At the r²SCAN+rVV10 level, Ba5GeN2 (space group Pmmn, no. 59) shows a calculated smallest direct band-gap energy Eg,dir of 0.14 eV.
According to PET-MAD, harmonic, on a structure that the potential relaxed and DFT didn't, Mo2N3W (space group P63/mcm, no. 193) has a lowest Γ-point optical phonon frequency from a machine-learned potential (negative if imaginary) of 98 cm-1, a highest Γ-point phonon frequency without LO-TO splitting (machine-learning potential) of 604 cm-1, a lowest vibrational wavenumber among modes that double the unit cell (machine-learned force field, negative when imaginary) of -108 cm-1, a largest imaginary phonon frequency from a machine-learning potential (given as negative, 0 if none) of -108 cm-1 and an upper limit of the phonon spectrum predicted by an ML potential of 608 cm-1.
At the r2SCAN meta-GGA level, ZrAuTl (space group F-43m) shows a magnetic moment of 0.00 μB/atom.
According to r2SCAN meta-GGA, Ge2Mn (space group P4/mmm, no. 123) (no spin) has a volume per atom of 14.6 A^3/atom.
According to r²SCAN+DMFT at 600 K with a fixed double counting, paramagnetic, CoLa2N2 (space group I4/mmm, no. 139) (double counting: fixed, bands: r2scan, kelvin: 600) has a PM-state E_gap (DMFT) of 0.0 eV, a largest long-lived local moment of the paramagnet along a single axis from dynamical mean-field theory of 1.03 μB and a max. local √⟨m_z²⟩ (DMFT) of 1.64 μB.
According to r²SCAN+rVV10, Ca2SnS4 (space group Cmcm) has a ΔHf of -1.50 eV/atom.
According to r²SCAN+DMFT at 600 K, V10Si3O16 (space group R-3m) (double counting: following, bands: r2scan, kelvin: 600) has a fraction of states at the poorer edge of the gap from a single magnetic species in dynamical mean-field theory of 92 %.
At the r2SCAN meta-GGA level, Ge5Ta4Zr2 (space group Ibam, no. 72) (no spin) shows a ΔHf of -0.58 eV/atom.
At the r2SCAN meta-GGA level, the (001) surface of AlMgN4NbW (space group Pmma, no. 51) (remark: may be polar) shows a specific surface energy of 2.64 J/m².
At the r2SCAN meta-GGA level, Ca3Sb (space group Pnma, no. 62) shows a volume per atom of 35.2 A^3/atom.
According to r²SCAN+rVV10, CTeTi3 (space group C2/m, no. 12) has a magnetic moment of 0.00 μB/atom.
At the r²SCAN+U+rVV10 level, BiNiO3 (space group P-1) shows a maximum local moment m_max of 1.66 μB, a net magnetization of 0.00 T and an energy advantage of parallel spin alignment over the best alternative arrangement of -62.5 meV per magnetic atom. As measured, it has an ordered moment of 1.76 μB (for Ni, 5 K, neutron powder diffraction).
At the r2SCAN meta-GGA level, Y2MoO5 (space group Pnma) shows a ΔHf of -3.11 eV/atom.
According to r²SCAN+U+rVV10, Cr2Ru2O11 (space group Pmmn) has a magnetic moment of 0.00 μB/atom.
According to r2SCAN meta-GGA, ilmenite magnesium metastannate has a ΔHf of -2.31 eV/atom.
At the r2SCAN meta-GGA level, ScVSi4 (space group Amm2) shows a magnetic moment of 0.00 μB/atom.
According to r²SCAN+rVV10, Cu3In2Sb4 (space group C2/m, no. 12) has a magnetic moment of 0.00 μB/atom.
According to r2SCAN meta-GGA, CoLiMnSb (space group F-43m, no. 216) has a ΔHf of -0.20 eV/atom.
According to SCAN, IrO6Ti2 (space group P21/c, no. 14) has a ρ of 6.77 g/cm³.
According to diffusion Monte Carlo on cohesion (with LDA's fixed nodes), SiSCl2 (space group Pna21) has a cohesive energy E_coh from diffusion quantum Monte Carlo of 3.74 eV/atom.
At the r²SCAN+rVV10 level, the (100) surface of bismuth manganite (space group Cc, no. 9) (remark: may be polar) shows a specific surface energy of 0.73 J/m².
At the r²SCAN+U level, K2Co(SeO4)2·2H2O (space group P-1, no. 2) shows a calculated smallest direct band-gap energy Eg,dir of 3.69 eV.
At the r²SCAN+U level, AlCu2FeO10Sc4 (space group P-6m2, no. 187) shows a volume per atom of 11.7 A^3/atom.
According to r2SCAN meta-GGA, CNNb2 (space group R-3m, no. 166) has a magnetic moment of 0.00 μB/atom.
At the r²SCAN+rVV10 level, Ag5S4Ti (space group P-1, no. 2) (remark: the magnetic order is undecided) shows a magnetic moment of 0.01 μB/atom.
According to r²SCAN+U, NbO5Ti2 (space group P4/mmm, no. 123) has a ρ of 4.30 g/cm³, a decomposition energy (negative if stable) of 176 meV per atom and a DOS(EF) of 0.26 per eV per atom.
At the DFT (PBEsol) level, Fe6TaZr2 (space group P-3m1, no. 164) shows a B0 of 190 GPa.
At the r2SCAN meta-GGA level, tetragonal iron disilicide (remark: the magnetic order is undecided) shows a maximum local moment m_max of 0.18 μB, a net magnetization of 0.05 T, a Fermi-level spin polarization magnitude of 73 % and an energy advantage of parallel spin alignment over the best alternative arrangement of -0.2 meV per magnetic atom.
According to r2SCAN meta-GGA, RhV (space group Pm-3m, no. 221) has a ρ of 9.17 g/cm³, a decomposition energy (negative if stable) of 145 meV per atom, an atomisation energy per atom of 5.35 eV/atom and a DOS(EF) of 1.08 per eV per atom.
At the r²SCAN+rVV10 level, TiRu2O7 (space group Pnma) shows a volume per atom of 10.5 A^3/atom.
According to r²SCAN+U, CaCu5O6 (space group P42/mmc, no. 131) has a volume per atom of 10.9 A^3/atom.
At the r²SCAN+rVV10 level, the (001) surface of CoSnZn2 (space group P42/mnm, no. 136) (no spin) shows a specific surface energy of 1.33 J/m².